tetragonal Hf6Zr8Pd7 (space group I4/mmm, #139) / DFT-PBEsol / net moment 0.0 μB/atom
rhombohedral AlCr2VO6 (space group R3, #146) / DFT-r2SCAN / volume 9 Å³/atom
tetragonal Co5Pt4 (space group I4/mmm, #139) / DFT-r2SCAN / shear modulus 102 GPa / Young's modulus 266 GPa
SrHfO3 (space group Pnma) / DFT-HSE06 / computed band gap 5.9 eV; vs measured: SrHfO3 (Pnma): band gap 6.1 eV (film, spectroscopic ellipsometry)
rhombohedral MgPdO3 (space group R-3, #148) / r2SCAN+rVV10 / energy of formation -1.5 eV/atom
rhombohedral Cs12O3Te2 (space group R-3m, #166) / r2SCAN+rVV10 / energy of formation -1.1 eV/atom
Pt3Rh6Se16 (space group P2/m), compare: mixture / RPBE against the same mixture relaxed again / energy in RPBE above the mixture of its competing phases 44 meV per atom
monoclinic Rh2CuBi6 (space group Cm, #8) / DFT-r2SCAN / shear modulus 16 GPa / Young's modulus 43 GPa
CaSc4Al6O16 (space group C2/m) / DFT-r2SCAN / computed band gap 4.8 eV
monoclinic Sr3U2N6 (space group C2/m, #12) / DFT-r2SCAN / volume 17 Å³/atom
tetragonal SrLaAlO4 (space group P42/nmc, #137) / DFT-r2SCAN / energy of formation -3.5 eV/atom
MgTiPt2 (space group Fm-3m) / DFT-PBEsol / density 12.46 g/cm³ / energy above competing phases 59 meV/atom / states at Fermi level 0.69 per eV per atom
PrPt (space group Pnma) / DFT-r2SCAN / energy of formation -1.2 eV/atom; vs measured: PrPt (Cmcm): formation enthalpy -206.9 kJ/mol (298 K, high temperature calorimetry)
rhombohedral La2Ni2Se (space group R-3m, #166) / DFT-r2SCAN (remark: the magnetic order is undecided) / net moment 0.1 μB/atom
Li2Ni2(SO4)3 (space group C2/c) / r2SCAN+U / computed least direct gap 4.22 eV
orthorhombic BeAl2SnN4 (space group Pmc21, #26) / HSEsol / computed band gap 3.9 eV
trigonal Cs2PrTe2Br (space group P-3m1, #164) / r2SCAN+rVV10 / energy of formation -1.8 eV/atom
hexagonal Sc6RuTe2 (space group P-62m, #189) / r2SCAN+rVV10 / density 5.29 g/cm³ / energy above competing phases -9 meV/atom / cohesive energy 4.91 eV/atom / states at Fermi level 0.95 per eV per atom
SnAs2O5 (space group Pbcn), Ta on Sn's site / the study of a defect (r2SCAN, against HSE06's band edges) / defect's formation energy in mid-gap, under the growth that favours it 0.45 eV
C14 HfAl2 (space group P63/mmc), interstitial He / DFT-r2SCAN / binding energy of one added He atom -3.68 eV / volume that one added He atom takes up 8.3 Å³ / change of the cell's net moment with one He atom added 0.00 μB
monoclinic LaYGaN3 (space group C2/c, #15) / r2SCAN+rVV10 / density 6.50 g/cm³ / cohesive energy 5.71 eV/atom
Heusler-type Mn3Si / DFT-r2SCAN / largest atomic moment 3.08 μB / magnetisation 0.26 T / size of the spin polarisation at Fermi level 100 % / lead of parallel spins over the best other order -124 meV per magnetic atom; vs measured: ordered moment 1.72 μB (for Mn, the larger of two Mn sites' moments, at a low temperature, by neutron diffraction, on a single crystal)
orthorhombic PdTi8Sn15O48 (space group Cmm2, #35) / DFT-HSE06 / computed band gap 3.2 eV
monoclinic ordered Zn2Be3Ge1.5Si3.5N10 (space group P21, #4) / DFT-HSE06 / assured density-of-states mass of the electrons in HSE06 0.63 mₑ / least vertical distance from the electrons' band to the next, near its edge, in HSE06, up to 5 eV 0.40 eV